Relaxed structures from a DFT study of Au on Dy's site in Dy2O3 (Ia-3)

They can include metastable forms and reference structures, such as a clean host or a free molecule. Learned potentials proposed many of the starting structures, and made any amorphous part.

A periodic cell (AuDy31O48, charge +3, net moment 1 μB), relaxed in DD-RSH-CAM with forces of up to 0.16 eV/Å left:
80
Lattice="0 0 -10.5989 0 10.5989 0 10.5989 0 0" pbc="T T T"
Dy 2.641 2.976 -10.589
O 3.82 1.291 -9.468
O 6.782 3.935 -9.547
O 1.472 6.804 -9.489
O 9.206 9.222 -9.536
O 9.503 1.537 -9.271
O 1.052 3.856 -9.253
O 6.327 6.826 -9.239
O 4.095 9.102 -9.206
O 6.671 1.046 -9.105
O 3.929 4.24 -9.115
O 9.212 6.326 -9.083
O 1.011 10.176 -8.43
Dy 5.327 2.693 -8.298
Dy 10.501 7.85 -8.194
Au 3.8 0 -7.949
Dy 2.324 5.298 -7.948
Dy 7.586 5.302 -7.948
Dy 8.304 10.597 -7.949
Dy 10.504 2.749 -7.702
Dy 5.329 7.907 -7.599
O 1.017 0.424 -7.464
O 9.21 4.271 -6.816
O 3.928 6.361 -6.784
O 6.67 9.555 -6.791
O 4.097 1.495 -6.691
O 6.329 3.771 -6.658
O 1.053 6.744 -6.644
O 9.504 9.063 -6.624
O 9.204 1.377 -6.363
O 1.472 3.796 -6.405
O 3.82 9.306 -6.429
O 6.78 6.664 -6.348
Dy 7.967 2.981 -5.296
Dy 0.008 5.274 -5.277
Dy 5.312 5.304 -5.287
Dy 2.642 7.623 -5.304
Dy 7.931 8.249 -5.28
Dy 5.35 0 -5.248
Dy 2.705 2.387 -5.211
Dy 10.519 10.514 -5.216
O 6.818 1.367 -4.262
O 3.807 3.928 -4.241
O 9.136 6.662 -4.245
O 1.502 9.228 -4.228
O 1.068 1.486 -4.026
O 9.558 3.795 -3.935
O 4.254 6.809 -3.943
O 6.343 9.12 -3.925
O 3.957 1.065 -3.794
O 6.684 4.251 -3.807
O 1.397 6.344 -3.814
O 9.236 9.527 -3.774
Dy 5.332 2.666 -2.965
Dy 0.02 7.918 -2.957
Dy 7.618 0.002 -2.65
Dy 2.345 10.597 -2.65
Dy 2.999 5.3 -2.649
Dy 8.295 5.298 -2.648
Dy 0.016 2.68 -2.34
Dy 5.329 7.933 -2.333
O 9.236 1.069 -1.524
O 1.397 4.253 -1.486
O 6.684 6.35 -1.492
O 3.958 9.535 -1.501
O 6.341 1.477 -1.372
O 4.253 3.788 -1.356
O 9.556 6.805 -1.364
O 1.066 9.114 -1.271
O 1.504 1.372 -1.072
O 9.137 3.937 -1.05
O 3.808 6.669 -1.056
O 6.819 9.232 -1.039
Dy 10.52 0.088 -0.081
Dy 2.704 8.211 -0.09
Dy 7.93 2.35 -0.021
Dy 0.01 5.327 -0.024
Dy 5.314 5.293 -0.013
Dy 7.966 7.618 0.001
Dy 5.352 10.597 -0.047

A periodic cell (AuDy31O48, charge +2), relaxed in DD-RSH-CAM:
80
Lattice="0 0 -10.5989 0 10.5989 0 10.5989 0 0" pbc="T T T"
Dy 0.046 0.067 -10.594
Dy 7.954 7.642 -10.591
Dy 2.679 8.318 -10.588
O 6.78 3.934 -9.555
O 1.502 6.718 -9.552
O 9.2 9.249 -9.554
O 3.502 1.296 -9.443
O 9.55 1.503 -9.231
O 1.013 3.847 -9.246
O 6.282 6.851 -9.238
O 6.651 1.068 -9.124
O 3.913 4.222 -9.121
O 9.21 6.378 -9.085
O 4.24 9.372 -9.053
O 1.616 9.641 -8.96
Dy 5.296 2.662 -8.316
Dy 0.026 7.942 -8.273
Dy 2.303 5.296 -7.959
Dy 7.606 5.297 -7.959
Au 3.066 10.595 -7.959
Dy 8.294 10.595 -7.959
Dy 0.026 2.65 -7.645
Dy 5.296 7.931 -7.601
O 1.617 0.952 -6.959
O 4.241 1.22 -6.866
O 9.21 4.214 -6.832
O 3.913 6.37 -6.796
O 6.651 9.525 -6.793
O 6.283 3.741 -6.679
O 1.013 6.747 -6.672
O 9.55 9.09 -6.687
O 3.502 9.296 -6.474
O 9.199 1.344 -6.364
O 1.502 3.875 -6.366
O 6.78 6.659 -6.362
Dy 2.679 2.274 -5.331
Dy 7.955 2.951 -5.326
Dy 5.292 5.299 -5.299
Dy 10.579 5.26 -5.302
Dy 2.581 7.567 -5.297
Dy 7.969 8.262 -5.306
Dy 0.046 10.526 -5.324
Dy 5.318 10.534 -5.279
O 6.773 1.327 -4.302
O 3.796 3.904 -4.284
O 9.112 6.661 -4.252
O 1.505 9.197 -4.206
O 1.074 1.496 -4.018
O 9.522 3.78 -3.951
O 3.941 1.027 -3.858
O 4.237 6.809 -3.939
O 6.354 9.079 -3.928
O 6.669 4.235 -3.83
O 1.353 6.324 -3.811
O 9.256 9.559 -3.831
Dy 5.3 2.654 -3.014
Dy 10.597 7.936 -2.963
Dy 2.985 5.296 -2.659
Dy 8.272 5.296 -2.659
Dy 2.324 10.596 -2.66
Dy 7.635 10.596 -2.66
Dy 10.596 2.656 -2.356
Dy 5.298 7.939 -2.305
O 9.256 1.033 -1.487
O 1.353 4.268 -1.508
O 6.669 6.359 -1.489
O 3.941 9.567 -1.46
O 6.354 1.514 -1.391
O 4.237 3.784 -1.38
O 9.521 6.813 -1.368
O 1.074 9.097 -1.301
O 1.505 1.396 -1.113
O 9.112 3.931 -1.066
O 3.797 6.688 -1.034
O 6.774 9.266 -1.019
Dy 5.319 0.059 -0.04
Dy 7.968 2.33 -0.013
Dy 2.582 3.026 -0.022
Dy 5.292 5.292 -0.02
Dy 10.58 5.333 -0.017

A periodic cell (AuDy31O48), relaxed in DD-RSH-CAM with forces of up to 0.14 eV/Å left:
80
Lattice="0 0 -10.5989 0 10.5989 0 10.5989 0 0" pbc="T T T"
Dy 5.322 0.044 -10.578
Dy 5.282 5.321 -10.596
Dy 7.941 7.624 -10.592
Dy 2.664 8.341 -10.56
O 4.019 1.586 -9.9
O 6.773 3.935 -9.56
O 9.16 9.231 -9.559
O 1.485 6.718 -9.547
O 9.561 1.514 -9.24
O 1.021 3.831 -9.241
O 6.29 6.86 -9.229
O 6.719 1.047 -9.091
O 3.903 4.292 -9.105
O 9.202 6.348 -9.085
O 4.072 9.381 -9.004
O 1.406 9.63 -8.991
Dy 5.254 2.61 -8.371
Dy 10.592 7.929 -8.261
Dy 8.326 0 -7.952
Dy 2.288 5.299 -7.951
Dy 7.566 5.299 -7.951
Au 2.773 10.597 -7.95
Dy 10.592 2.67 -7.643
Dy 5.254 7.99 -7.53
O 1.407 0.97 -6.911
O 4.072 1.219 -6.9
O 9.203 4.251 -6.817
O 3.903 6.308 -6.798
O 6.72 9.553 -6.812
O 6.29 3.74 -6.674
O 1.02 6.769 -6.662
O 9.56 9.085 -6.663
O 1.484 3.88 -6.355
O 9.16 1.368 -6.343
O 6.773 6.664 -6.343
O 4.015 9.015 -6.006
Dy 2.665 2.259 -5.343
Dy 7.941 2.975 -5.312
Dy 5.282 5.279 -5.307
Dy 10.589 5.282 -5.291
Dy 2.651 7.565 -5.265
Dy 7.951 8.274 -5.297
Dy 0.016 10.543 -5.298
Dy 5.321 10.555 -5.325
O 6.812 1.374 -4.255
O 3.785 3.886 -4.294
O 9.104 6.665 -4.245
O 1.498 9.211 -4.214
O 1.068 1.492 -3.985
O 9.534 3.791 -3.94
O 4.261 6.736 -3.889
O 6.386 9.102 -3.915
O 3.944 1.048 -3.85
O 6.667 4.246 -3.811
O 1.345 6.322 -3.779
O 9.25 9.55 -3.808
Dy 5.303 2.643 -2.988
Dy 0.005 7.94 -2.967
Dy 2.346 0 -2.652
Dy 7.619 0 -2.652
Dy 2.997 5.299 -2.653
Dy 8.275 5.3 -2.652
Dy 0.006 2.659 -2.337
Dy 5.304 7.956 -2.316
O 9.251 1.049 -1.497
O 1.345 4.278 -1.524
O 6.667 6.353 -1.492
O 3.944 9.55 -1.454
O 6.386 1.499 -1.39
O 4.261 3.865 -1.415
O 9.533 6.807 -1.364
O 1.068 9.106 -1.319
O 1.498 1.387 -1.089
O 9.104 3.933 -1.059
O 3.784 6.714 -1.01
O 6.813 9.225 -1.05
Dy 0.015 0.055 -0.007
Dy 7.952 2.323 -0.007
Dy 2.651 3.033 -0.04
Dy 10.588 5.317 -0.013

A periodic cell (AuDy31O48, charge -1, net moment 1 μB), relaxed in DD-RSH-CAM with forces of up to 0.12 eV/Å left:
80
Lattice="0 0 -10.5989 0 10.5989 0 10.5989 0 0" pbc="T T T"
Dy 5.293 5.314 -10.596
Dy 5.255 0.004 -10.535
O 3.946 1.509 -9.749
O 6.797 3.944 -9.575
O 1.483 6.682 -9.564
O 9.1 9.231 -9.575
O 9.555 1.508 -9.251
O 1.043 3.807 -9.24
O 6.352 6.815 -9.221
O 4.192 9.016 -9.195
O 1.294 9.602 -9.205
O 6.7 1.034 -9.095
O 3.92 4.302 -9.107
O 9.236 6.356 -9.113
Dy 5.26 2.615 -8.312
Dy 10.594 7.955 -8.304
Dy 8.312 0 -7.963
Dy 2.301 5.3 -7.963
Dy 7.616 5.296 -7.959
Au 2.665 9.942 -7.72
Dy 0.054 2.601 -7.63
Dy 5.31 7.96 -7.58
O 1.412 0.947 -6.794
O 9.267 4.231 -6.837
O 3.918 6.357 -6.801
O 6.705 9.555 -6.809
O 6.401 3.846 -6.7
O 1.033 6.78 -6.682
O 9.554 9.085 -6.677
O 4.452 1.704 -6.52
O 9.135 1.363 -6.356
O 1.519 3.893 -6.366
O 6.797 6.67 -6.342
O 3.903 9.229 -6.181
Dy 5.348 0.077 -5.342
Dy 2.705 2.264 -5.349
Dy 7.958 2.99 -5.331
Dy 0.011 5.274 -5.323
Dy 5.291 5.268 -5.325
Dy 2.644 7.595 -5.297
Dy 7.946 8.288 -5.298
Dy 0.023 10.571 -5.306
O 3.796 3.92 -4.252
O 9.11 6.656 -4.274
O 6.846 1.393 -4.227
O 1.5 9.208 -4.242
O 9.548 3.807 -3.951
O 1.048 1.481 -3.946
O 4.26 6.786 -3.938
O 6.36 9.112 -3.93
O 3.949 1.034 -3.782
O 6.671 4.254 -3.822
O 1.372 6.335 -3.823
O 9.231 9.536 -3.8
Dy 5.306 2.647 -2.984
Dy 10.597 7.935 -3.002
Dy 2.319 0.005 -2.659
Dy 2.999 5.297 -2.664
Dy 8.281 5.299 -2.667
Dy 7.6 10.592 -2.64
Dy 0.004 2.659 -2.342
Dy 5.298 7.964 -2.323
O 9.214 1.075 -1.527
O 1.358 4.274 -1.527
O 6.668 6.351 -1.508
O 3.92 9.545 -1.484
O 6.342 1.478 -1.369
O 4.266 3.84 -1.393
O 9.548 6.789 -1.385
O 1.024 9.11 -1.399
O 1.48 1.39 -1.083
O 9.096 3.931 -1.066
O 3.794 6.684 -1.057
O 6.79 9.215 -1.046
Dy 10.577 0.033 -0.053
Dy 7.926 2.315 -0.009
Dy 2.668 2.99 -0.013
Dy 10.593 5.29 -0.011
Dy 7.947 7.611 -0.012
Dy 2.626 8.297 -0.027

A periodic cell (AuDy31O48, charge -2), relaxed in DD-RSH-CAM:
80
Lattice="0 0 -10.5989 0 10.5989 0 10.5989 0 0" pbc="T T T"
Dy 5.289 5.319 -10.583
Dy 2.702 8.317 -10.585
Dy 5.292 10.597 -10.578
O 3.971 1.505 -9.788
O 6.794 3.927 -9.576
O 1.501 6.688 -9.572
O 9.105 9.224 -9.569
O 4.515 8.865 -9.459
O 9.554 1.507 -9.243
O 1.041 3.824 -9.241
O 6.398 6.753 -9.205
O 1.318 9.568 -9.157
O 6.708 1.038 -9.11
O 3.915 4.293 -9.101
O 9.248 6.339 -9.115
Dy 5.251 2.596 -8.324
Dy 0.004 7.946 -8.292
Dy 8.301 0.001 -7.965
Dy 2.297 5.312 -7.959
Dy 7.61 5.29 -7.957
Dy 0.017 2.648 -7.618
Dy 5.293 7.975 -7.627
Au 2.575 9.606 -7.592
O 9.24 4.258 -6.79
O 3.913 6.348 -6.805
O 6.686 9.563 -6.82
O 1.291 1.169 -6.725
O 6.385 3.844 -6.701
O 0.993 6.754 -6.667
O 9.543 9.092 -6.686
O 4.431 1.704 -6.529
O 9.067 1.367 -6.358
O 6.793 6.681 -6.351
O 1.513 3.965 -6.345
O 3.914 9.172 -6.141
Dy 0.049 0.001 -5.356
Dy 2.665 2.284 -5.37
Dy 5.321 0.083 -5.349
Dy 7.938 2.998 -5.322
Dy 5.285 5.283 -5.333
Dy 10.593 5.282 -5.296
Dy 2.619 7.577 -5.296
Dy 7.94 8.302 -5.308
O 3.793 3.941 -4.253
O 9.089 6.673 -4.251
O 6.819 1.4 -4.241
O 1.491 9.211 -4.243
O 1.041 1.482 -3.914
O 9.532 3.799 -3.927
O 4.257 6.787 -3.936
O 6.36 9.121 -3.942
O 3.93 1.05 -3.794
O 6.661 4.267 -3.816
O 1.357 6.347 -3.794
O 9.235 9.554 -3.818
Dy 5.291 2.652 -2.994
Dy 10.59 7.967 -2.991
Dy 2.308 0.009 -2.664
Dy 7.62 0.009 -2.666
Dy 2.999 5.301 -2.658
Dy 8.276 5.301 -2.654
Dy 0.005 2.648 -2.325
Dy 5.301 7.973 -2.327
O 9.237 1.056 -1.507
O 1.363 4.264 -1.527
O 6.662 6.349 -1.499
O 3.926 9.561 -1.54
O 6.38 1.505 -1.402
O 4.263 3.84 -1.389
O 9.539 6.802 -1.38
O 1.044 9.113 -1.378
O 1.486 1.388 -1.062
O 9.103 3.938 -1.053
O 3.79 6.679 -1.068
O 6.842 9.219 -1.101
Dy 0.009 0.025 -0.012
Dy 7.936 2.312 -0.012
Dy 2.672 2.988 -0.004
Dy 0.012 5.31 -0.018
Dy 7.937 7.614 -0.001

A periodic cell (AuDy31O48, charge -3, net moment 1 μB), relaxed in DD-RSH-CAM:
80
Lattice="0 0 -10.5989 0 10.5989 0 10.5989 0 0" pbc="T T T"
Dy 2.604 2.993 -10.583
Dy 5.275 5.299 -10.586
Dy 7.935 7.602 -10.587
Dy 5.332 10.517 -10.569
Dy 0.097 0.038 -10.513
Dy 2.669 8.303 -10.544
O 4.163 1.607 -10.019
O 6.787 3.911 -9.565
O 1.504 6.629 -9.573
O 9.078 9.225 -9.55
O 4.419 8.905 -9.369
O 9.51 1.502 -9.213
O 0.955 3.888 -9.229
O 6.378 6.75 -9.212
O 1.286 9.357 -9.157
O 6.702 1.007 -9.079
O 3.899 4.288 -9.102
O 9.22 6.328 -9.126
Au 2.402 0.851 -8.56
Dy 5.251 2.594 -8.326
Dy 10.588 7.921 -8.281
Dy 2.281 5.282 -7.954
Dy 7.6 5.286 -7.957
Dy 8.298 10.583 -7.942
Dy 0.051 2.604 -7.625
Dy 5.246 7.991 -7.587
O 9.245 4.247 -6.801
O 3.905 6.304 -6.804
O 6.702 9.541 -6.801
O 6.381 3.827 -6.707
O 1.031 6.77 -6.661
O 9.548 9.075 -6.652
O 1.284 1.063 -6.609
O 4.453 1.678 -6.519
O 9.081 1.358 -6.339
O 1.506 3.92 -6.329
O 6.788 6.655 -6.334
O 3.975 9.069 -6.106
Dy 5.282 0.005 -5.351
Dy 2.683 2.253 -5.343
Dy 7.934 2.977 -5.327
Dy 0.003 5.272 -5.299
Dy 5.274 5.257 -5.334
Dy 2.661 7.601 -5.299
Dy 7.931 8.272 -5.297
Dy 10.594 10.578 -5.274
O 9.096 6.647 -4.254
O 6.832 1.372 -4.232
O 3.792 3.91 -4.246
O 1.481 9.198 -4.238
O 1.035 1.475 -3.896
O 9.53 3.788 -3.936
O 4.259 6.747 -3.923
O 6.373 9.09 -3.918
O 3.931 1.029 -3.781
O 6.657 4.242 -3.814
O 1.353 6.324 -3.784
O 9.223 9.507 -3.782
Dy 5.295 2.617 -2.972
Dy 0.006 7.944 -2.973
Dy 2.995 5.282 -2.651
Dy 8.269 5.284 -2.658
Dy 7.627 10.589 -2.65
Dy 2.311 10.588 -2.646
Dy 10.585 2.625 -2.317
Dy 5.289 7.942 -2.325
O 9.25 1.029 -1.477
O 1.345 4.255 -1.518
O 6.66 6.329 -1.5
O 3.935 9.531 -1.524
O 6.407 1.467 -1.402
O 4.258 3.838 -1.401
O 9.518 6.798 -1.386
O 1.047 9.118 -1.381
O 1.49 1.398 -1.118
O 9.076 3.922 -1.059
O 3.791 6.657 -1.063
O 6.833 9.188 -1.094
Dy 7.934 2.284 0.001
Dy 10.589 5.311 -0.018

A periodic cell (AuDy31O48, charge -4), relaxed in DD-RSH-CAM:
80
Lattice="0 0 -10.5989 0 10.5989 0 10.5989 0 0" pbc="T T T"
Dy 7.922 2.272 -10.586
Dy 2.65 2.939 -10.574
Dy 5.274 5.28 -10.593
Dy 7.924 7.609 -10.586
Dy 5.281 10.581 -10.583
Dy 0.132 0.048 -10.481
Dy 2.666 8.313 -10.517
O 4.518 1.928 -10.367
O 6.805 3.919 -9.555
O 1.496 6.618 -9.571
O 9.067 9.216 -9.541
O 4.418 8.934 -9.356
O 9.506 1.486 -9.203
O 0.949 3.885 -9.222
O 6.373 6.756 -9.209
O 6.69 0.98 -9.054
O 3.897 4.33 -9.096
O 9.206 6.315 -9.136
O 1.247 9.301 -9.134
Au 2.429 0.834 -8.632
Dy 5.209 2.583 -8.357
Dy 10.558 7.896 -8.268
Dy 2.269 5.272 -7.957
Dy 7.594 5.278 -7.956
Dy 8.29 10.57 -7.937
Dy 0.083 2.57 -7.626
Dy 5.24 7.995 -7.588
O 9.242 4.235 -6.804
O 3.894 6.311 -6.801
O 6.698 9.525 -6.785
O 6.364 3.826 -6.717
O 1.017 6.758 -6.654
O 9.531 9.057 -6.634
O 1.235 1.085 -6.521
O 4.469 1.678 -6.497
O 9.057 1.346 -6.339
O 1.508 3.918 -6.32
O 6.779 6.648 -6.328
O 3.971 9.068 -6.096
Dy 5.285 0.007 -5.343
Dy 2.679 2.236 -5.345
Dy 7.919 2.97 -5.337
Dy 5.257 5.246 -5.335
Dy 10.595 5.252 -5.297
Dy 2.649 7.6 -5.303
Dy 7.919 8.255 -5.283
Dy 10.572 10.58 -5.258
O 3.777 3.915 -4.256
O 6.838 1.357 -4.244
O 9.086 6.628 -4.247
O 1.471 9.191 -4.233
O 1.024 1.464 -3.865
O 9.52 3.772 -3.932
O 4.252 6.758 -3.922
O 6.371 9.084 -3.904
O 3.932 1.024 -3.767
O 6.649 4.235 -3.819
O 1.336 6.326 -3.792
O 9.218 9.473 -3.766
Dy 0.003 7.933 -2.961
Dy 5.292 2.615 -2.946
Dy 2.989 5.297 -2.65
Dy 8.259 5.27 -2.651
Dy 2.3 10.584 -2.646
Dy 7.64 10.578 -2.642
Dy 10.588 2.618 -2.301
Dy 5.279 7.951 -2.308
O 9.276 1.008 -1.457
O 6.498 1.465 -1.462
O 4.283 3.936 -1.475
O 1.351 4.251 -1.511
O 6.66 6.341 -1.504
O 3.922 9.539 -1.518
O 9.511 6.787 -1.382
O 1.049 9.112 -1.372
O 1.499 1.399 -1.136
O 9.068 3.91 -1.052
O 6.804 9.209 -1.072
O 3.785 6.681 -1.049
Dy 10.595 5.292 -0.012

A periodic cell (AuDy31O48, charge +1, net moment 1 μB), relaxed in HSE06:
80
Lattice="0 0 -10.5989 0 10.5989 0 10.5989 0 0" pbc="T T T"
Dy 7.946 7.622 -10.592
Dy 2.667 8.328 -10.589
O 3.778 1.399 -9.662
O 6.779 3.935 -9.557
O 1.497 6.715 -9.559
O 9.168 9.238 -9.568
O 9.556 1.515 -9.251
O 1.015 3.833 -9.252
O 6.281 6.856 -9.241
O 6.685 1.057 -9.11
O 3.909 4.231 -9.119
O 9.208 6.359 -9.084
O 4.137 9.356 -9.048
O 1.467 9.648 -9.017
Dy 5.295 2.642 -8.324
Dy 0.012 7.94 -8.278
Au 2.88 0.034 -7.997
Dy 2.298 5.296 -7.959
Dy 7.585 5.308 -7.955
Dy 8.316 10.597 -7.961
Dy 10.596 2.665 -7.646
Dy 5.266 7.972 -7.551
O 1.465 0.973 -6.938
O 4.133 1.255 -6.887
O 9.203 4.244 -6.828
O 3.914 6.307 -6.808
O 6.705 9.549 -6.814
O 6.289 3.731 -6.673
O 1.025 6.77 -6.676
O 9.566 9.088 -6.681
O 9.169 1.36 -6.357
O 1.491 3.885 -6.366
O 6.777 6.663 -6.349
O 3.901 9.094 -6.138
Dy 2.667 2.271 -5.342
Dy 7.952 2.965 -5.313
Dy 5.288 5.283 -5.304
Dy 10.588 5.281 -5.305
Dy 2.639 7.564 -5.283
Dy 7.961 8.274 -5.309
Dy 0.024 10.541 -5.312
Dy 5.313 10.541 -5.321
O 6.809 1.361 -4.262
O 3.786 3.892 -4.288
O 9.107 6.666 -4.258
O 1.5 9.206 -4.228
O 1.068 1.498 -4.001
O 3.942 1.042 -3.857
O 9.537 3.79 -3.95
O 4.258 6.754 -3.911
O 6.371 9.089 -3.929
O 6.668 4.242 -3.816
O 1.348 6.313 -3.786
O 9.252 9.559 -3.821
Dy 5.302 2.642 -3.007
Dy 0.006 7.937 -2.976
Dy 2.994 5.293 -2.66
Dy 8.275 5.301 -2.662
Dy 2.338 10.594 -2.67
Dy 7.623 10.596 -2.668
Dy 10.596 2.657 -2.352
Dy 5.303 7.94 -2.324
O 9.242 1.048 -1.506
O 1.347 4.269 -1.516
O 6.664 6.347 -1.497
O 3.951 9.558 -1.47
O 6.339 1.497 -1.37
O 4.243 3.804 -1.387
O 9.531 6.814 -1.37
O 1.069 9.098 -1.328
O 1.507 1.387 -1.101
O 9.104 3.936 -1.064
O 3.786 6.693 -1.027
O 6.804 9.234 -1.041
Dy 5.351 0.005 -0.007
Dy 0.017 0.053 -0.019
Dy 7.956 2.329 -0.017
Dy 2.595 3.041 -0.042
Dy 5.284 5.311 -0.007
Dy 10.58 5.328 -0.018

A periodic cell (AuDy31O48, charge +1, net moment 1 μB), relaxed in DD-RSH-CAM with forces of up to 0.14 eV/Å left:
80
Lattice="0 0 -10.5989 0 10.5989 0 10.5989 0 0" pbc="T T T"
Dy 5.278 5.318 -10.592
Dy 7.951 7.61 -10.583
Dy 2.667 8.344 -10.57
Dy 5.421 10.538 -10.597
O 3.902 1.461 -9.814
O 9.157 9.238 -9.561
O 6.773 3.941 -9.545
O 1.497 6.724 -9.549
O 9.555 1.522 -9.246
O 1.003 3.85 -9.244
O 6.278 6.864 -9.233
O 6.697 1.063 -9.096
O 3.901 4.21 -9.113
O 9.206 6.361 -9.077
O 4.096 9.421 -9.021
O 1.43 9.648 -9.003
Dy 5.313 2.647 -8.298
Dy 0.009 7.944 -8.265
Au 2.806 0.034 -7.98
Dy 8.33 0.005 -7.946
Dy 2.295 5.302 -7.948
Dy 7.582 5.316 -7.945
Dy 10.584 2.675 -7.636
Dy 5.26 7.99 -7.527
O 1.425 0.98 -6.928
O 4.086 1.24 -6.919
O 9.198 4.255 -6.812
O 3.913 6.301 -6.806
O 6.72 9.557 -6.814
O 6.293 3.738 -6.664
O 1.03 6.771 -6.669
O 9.568 9.095 -6.67
O 1.488 3.885 -6.363
O 9.165 1.371 -6.343
O 6.774 6.667 -6.343
O 4.003 9.023 -6.029
Dy 2.662 2.268 -5.343
Dy 7.955 2.976 -5.3
Dy 5.286 5.288 -5.296
Dy 10.592 5.289 -5.296
Dy 2.649 7.57 -5.27
Dy 7.96 8.277 -5.303
Dy 0.026 10.549 -5.303
Dy 5.315 10.549 -5.325
O 3.791 3.886 -4.285
O 9.114 6.672 -4.25
O 6.812 1.376 -4.243
O 1.505 9.214 -4.215
O 1.073 1.496 -3.983
O 3.945 1.051 -3.861
O 9.538 3.799 -3.937
O 4.256 6.735 -3.893
O 6.388 9.104 -3.92
O 6.666 4.244 -3.807
O 1.351 6.317 -3.774
O 9.256 9.562 -3.817
Dy 5.3 2.641 -2.99
Dy 0.01 7.945 -2.972
Dy 2.355 0.004 -2.658
Dy 7.63 0.002 -2.671
Dy 2.997 5.296 -2.659
Dy 8.273 5.309 -2.659
Dy 10.593 2.66 -2.346
Dy 5.307 7.937 -2.333
O 9.242 1.059 -1.499
O 1.339 4.283 -1.509
O 6.661 6.345 -1.486
O 3.968 9.552 -1.451
O 6.341 1.479 -1.353
O 4.235 3.818 -1.38
O 9.531 6.816 -1.367
O 1.08 9.112 -1.323
O 1.502 1.396 -1.081
O 9.103 3.943 -1.06
O 6.832 9.212 -1.053
O 3.787 6.705 -1.018
Dy 2.558 3.084 -0.059
Dy 0.007 0.049 -0.01
Dy 7.955 2.339 -0.008
Dy 10.572 5.343 -0.008
